Tl4Nb2S11 (P-1): theory against experiment

Volume. Calculations give 26.91 Å³/atom with r²SCAN-L, 25.47 Å³/atom with optB86b-vdW, 24.91 Å³/atom with DFT (PBEsol), 26.36 Å³/atom with SCAN, 26.34 Å³/atom with revTPSS, 23.32 Å³/atom with DFT-LDA, 29.26 Å³/atom with BEEF-vdW, 28.39 Å³/atom with DFT (PBE), 26.69 Å³/atom with r2SCAN meta-GGA, 26.24 Å³/atom with rVV10, 26.81 Å³/atom with AM05, 27.99 Å³/atom with HSE06 hybrid DFT, 28.01 Å³/atom with PBE0 and 26.37 Å³/atom with MS2. Measurements give 25.44 Å³/atom (diffraction).